{"compound": "Ge3SiO8", "space_group": "C2/m", "system": "-2.4% uniaxial strain along [100], other dimensions held", "method": "PBEsol", "calculated smallest direct gap [eV]": 2.592}
{"compound": "LiNO3", "space_group": "No. 167", "method": "GLLB-SC", "calculated smallest direct gap [eV]": 5.812}
{"compound": "Mg4CdS5", "space_group": "I-4m2", "method": "HSE06", "calculated smallest direct gap [eV]": 3.826}
{"compound": "wurtzite AlSb", "space_group": "No. 186", "method": "HSE06@PBE", "calculated smallest direct gap [eV]": 1.581, "measured": "AlSb (zincblende, F-43m): smallest direct gap = 2.39 eV (0 K)"}
{"compound": "CdTe", "method": "HSE06", "calculated smallest direct gap [eV]": 1.601, "measured": "band gap = 1.5 eV (single crystal, 300 K, photoacoustic absorption edge)"}
{"compound": "Ca3Ti2SnO9", "space_group": "No. 8", "method": "HSEsol", "calculated smallest direct gap [eV]": 4.593}
{"compound": "Hf3ZrO8", "space_group": "Amm2", "system": "+0.8% uniaxial strain along [100]", "method": "r2SCAN+rVV10", "calculated smallest direct gap [eV]": 4.992}
{"compound": "YLuO3", "space_group": "P63/mmc", "method": "PBE0@PBE", "calculated smallest direct gap [eV]": 5.855}
{"compound": "zinc-blende InN", "method": "PBE0", "calculated smallest direct gap [eV]": 1.049, "measured": "band gap = 0.61 eV (zincblende, direct)"}
{"compound": "ordered In0.5Ga0.25Al0.25Sb", "space_group": "No. 115", "system": "uniaxial strain ∥ [001]: +1%", "method": "PBE0", "calculated smallest direct gap [eV]": 1.303}
{"compound": "SnSi5C6", "space_group": "P3m1", "system": "+0.75% biaxial strain in the (10-10) plane", "method": "HSE06@PBE", "calculated smallest direct gap [eV]": 3.541}
{"compound": "ordered Hf0.5Zr0.5O2", "space_group": "No. 115", "system": "+0.75% (001) biaxial strain", "method": "HSE06@PBE", "calculated smallest direct gap [eV]": 6.282}
{"compound": "ordered Sc0.5Al0.5N", "space_group": "No. 166", "system": "+1% (0001) biaxial strain", "method": "LDA", "calculated smallest direct gap [eV]": 1.470}
{"compound": "ordered Mg0.5Zn0.5O", "space_group": "No. 156", "system": "+1.5% (0001) biaxial strain", "method": "PBEsol", "calculated smallest direct gap [eV]": 1.790, "measured": "Mg0.5Zn0.5O (alloy, P63mc): band gap = 4.5 eV (film)"}
{"compound": "M'-type LuTaO4", "method": "r²SCAN", "calculated smallest direct gap [eV]": 4.898}
{"compound": "MgSnSSe", "space_group": "No. 187", "system": "at a pressure of 1.5 GPa", "method": "LDA", "calculated smallest direct gap [eV]": 0.275}
{"compound": "B2NP", "space_group": "R3m", "method": "LDA", "calculated smallest direct gap [eV]": 1.462}
{"compound": "BaSrTi2O6", "space_group": "P4/mmm", "method": "HSE06", "calculated smallest direct gap [eV]": 3.298, "measured": "BaSrTi2O6 (alloy, Pm-3m): smallest direct gap = 3.96 eV (film, optical transmittance)"}
{"compound": "Sc2GaN3", "space_group": "No. 164", "method": "HSE06", "calculated smallest direct gap [eV]": 3.211}
{"compound": "ZrTiSe4", "space_group": "P21/m", "method": "HSE06", "calculated smallest direct gap [eV]": 0.946}
{"compound": "Nb2O5", "space_group": "No. 65", "method": "PBE", "calculated smallest direct gap [eV]": 2.239, "measured": "Nb2O5 (orthorhombic T-phase, Pbam): band gap = 3.42 eV (powder, UV-vis spectroscopy)"}
{"compound": "ordered Cd0.75Mg0.25S", "space_group": "No. 65", "system": "same cell size and shape as Cd3MgSe4", "method": "PBE+D4", "calculated smallest direct gap [eV]": 0.325}
{"compound": "ordered Cd0.5Zn0.5S", "space_group": "No. 115", "method": "HSEsol", "calculated smallest direct gap [eV]": 2.466}
{"compound": "CsGeI2Br", "space_group": "No. 47", "system": "-0.8% (001) biaxial strain", "method": "PBEsol", "calculated smallest direct gap [eV]": 1.660}